Calculations on a neutral S-on-Sn antisite in 2H-SnS2 (space group P-3m1) (27-atom cell, S-rich) with LDA yield a defect formation energy of 0.6 eV.
With HSE06, we obtain for a neutral missing gallium atom in Ga2AlSb3 (space group Cm, monoclinic) (supercell size: 36 atoms, reference: pure elements) (remark: doubtful: it includes the strain energy of another functional's geometry) a defect formation energy of 3.0 eV.
Calculations on LiCN (space group Pnma, orthorhombic) with PBEsol yield a lattice constant a of 8.674 Å, a lattice constant b of 3.656 Å, a lattice constant c of 6.581 Å, a density of 1.049 g/cm³, a mean distance to the nearest neighbour of 1.466 Å and a mean distance from Li to its 4 nearest neighbours of 2.108 Å. Experiment gives LiCN (Pnma) a = 8.73, b = 3.73, c = 6.52 Å (diffraction, on the paper's own axes) and a density of 1.0755 g/cm³ (orthorhombic).
Calculations on a (100) slab of CaNiPN (film thickness ~7 Å, plane indexed on the ordered lattice, Ba replacing the outermost Ca atoms) with HSE06 (remark: doubtful: this k-mesh is coarse for a metal) yield a work function of 2.3 eV.
Calculations on a neutral missing strontium atom (next to 1 Au, 8 Sn and 5 Sr) in Sr5Au2Sn5 (space group C2/m, monoclinic) (36 atoms/cell) with HSE06 yield a density of states within about 0.4 eV of the Fermi level of 0.467 states/eV per atom.
Calculations on the CaSc2Pd2 (100) surface (space group P4/mbm, tetragonal) (film thickness 7.8 Å) with HSE06 (remark: doubtful: it includes the strain energy of another functional's geometry) yield a surface energy of 1.1 J/m².
Calculations on ScInGaAlO6 (space group R3, rhombohedral) with PBEsol yield a volume of 10 Å³ per atom.
Calculations on P substituting for O (site 3 of 4) in AsNbO4 (space group Pc) (1 in 16) with HSE06 yield a lattice constant a of 5.301 Å, a lattice constant b of 5.509 Å, a lattice constant c of 5.787 Å, a mean distance from the doped site to its 2 nearest neighbours of 2.297 Å and a change in volume per atom of 5.679 %.
With BEEF-vdW, we obtain for the (001) surface of NiFe (space group I41/amd) (12.4 Å film) a calculated band gap of 0.0 eV.
Calculations on the Ca2Ni3O8 (110) surface (space group C2/m, monoclinic) (film thickness 15.0 Å) with PBEsol yield an ionization potential of 5.1 eV.
With MACE-MPA-0 (machine-learned potential), we obtain for the (110) surface of In3NP2 (space group Cmc21) (7.7 Å film) a surface energy of 0.5 J/m².
With HSE06, we obtain for a neutral gallium-on-indium antisite defect in In2Ga4AlSb7 (space group Imm2, orthorhombic) (supercell size: 28 atoms, reference: pure elements) (remark: doubtful: it includes the strain energy of another functional's geometry) a defect formation energy of -0.1 eV.
With PBEsol, we obtain for Sr2Pd2Ag (space group P4/mbm, tetragonal) a bulk modulus of 55 GPa.
With r2SCAN, we obtain for Fe6Co2Pt (space group Immm) (remark: doubtful: the cell and its end members may not have kept one structure) an energy of mixing from Co8Pt and Fe8Pt in the I4/mmm structure of -82.82 meV/atom.
With PBEsol, we obtain for IrRhPd (space group P-3m1, trigonal) an elastic constant C33 of 491.4 GPa, an elastic constant C44 of 102.7 GPa, a Poisson's ratio (Hill average) of 0.295, a longitudinal speed of sound in a polycrystal of 5.415 km/s, a transverse speed of sound in a polycrystal of 2.917 km/s and an elastic Debye temperature of 402.1 K.
Calculations on Co2Ni5Pt3Cu6 (space group P1) with PBEsol yield a density of 12.19 g/cm³, a mean distance to the nearest neighbour of 2.498 Å, a lattice constant a of 4.420 Å, a lattice constant b of 5.168 Å, a lattice constant c of 9.054 Å and a mean distance from Ni to its 12 nearest neighbours of 2.547 Å.
With r2SCAN, we obtain for Sr4Ca3Au2 (space group C2/m) a volume of 40 Å³ per atom.
With LDA, we obtain for the (11-20) surface of MgO (space group P63mc) (6.5 Å film) a calculated smallest direct gap of 2.980 eV. In the lab, bulk MgO (Fm-3m) shows a band gap of 7.8 eV.
With HSE06, we obtain for the BaBi2O6 (11-20) surface (space group P-31m, trigonal) (film thickness 11.2 Å) a calculated smallest direct gap of 2.747 eV. Measurements on bulk BaBi2O6 (P-31m) find a band gap of 2.6 eV (powder, 295 K, diffuse reflectance).
With N12, we obtain for the V2CrCo (110) surface (space group P4/mmm, tetragonal) (film thickness 8.1 Å) a net moment of 0.1 μB per atom.
With HSE06, we obtain for an isolated sheet of AuCoF6 (space group P-1, triclinic) (1 monolayer) an electron affinity of 6.9 eV.
Calculations on Co2C (space group Pnnm, orthorhombic) with MACE-MPA-0 (machine-learned potential) yield a shear modulus (Hill average) of 64.30 GPa, a Young's modulus (Hill average) of 171.0 GPa, a Poisson's ratio (Hill average) of 0.330, a longitudinal speed of sound in a polycrystal of 5.674 km/s, a transverse speed of sound in a polycrystal of 2.861 km/s and an elastic Debye temperature of 456.6 K.
With HISS, we obtain for yttrium substituting for scandium (next to 3 Se and 3 Te) in Sc3Te2Se2 (space group P-1, triclinic) (1 in every 12 substituted) a density of states within about 0.4 eV of the Fermi level of 0.267 states/eV per atom.
With rev-vdW-DF2, we obtain for Sn2S3 (space group R-3, rhombohedral) a mean electron mass of 0.62 electron masses.
With rev-vdW-DF2, we obtain for W4S4TeSe3 (space group Cm, monoclinic) an energy of formation of -0.7 eV per atom.
Calculations on LaNiAu2 (space group Cmcm, orthorhombic) with r2SCAN+rVV10 yield an energy of formation of -0.6 eV per atom.
With LAK, we obtain for a neutral palladium-on-silicon antisite defect (next to 4 Ni, 4 Pd and 1 Pt) in PtPdNi2Si2 (space group P4mm, tetragonal) (supercell size: 24 atoms, reference: pure elements) (remark: doubtful: it includes the strain energy of another functional's geometry) a defect formation energy of 3.1 eV.
With HSE06, we obtain for Cd substituting for Sr in SrCu2O3 (space group Cmmm) (1 in 6) (remark: doubtful: it includes the strain energy of another functional's geometry) a substitution energy of 4.5 eV.
Calculations on the MgAg2TeSe4 (110) surface (space group Imma, orthorhombic) (film thickness 5.6 Å) with BLYP yield a calculated band gap of 0.5 eV.
With SCAN+rVV10, we obtain for a neutral V vacancy (site 2 of 2) in Ta3NbV2C6 (space group P4mm) (48-atom cell, from the pure elements) (remark: doubtful: it includes the strain energy of another functional's geometry) a defect formation energy of 4.1 eV.
Calculations on the MgBeZn2Te4 (11-20) surface (space group P3m1, trigonal) (film thickness 10.6 Å) with HISS (remark: doubtful: it includes the strain energy of another functional's geometry) yield a surface energy of 0.2 J/m².
Calculations on a (100) slab of PdAg4Sn (film thickness ~9 Å, plane indexed on the ordered lattice, Cu replacing the outermost Ag atoms) with r2SCAN yield a work function of 4.7 eV.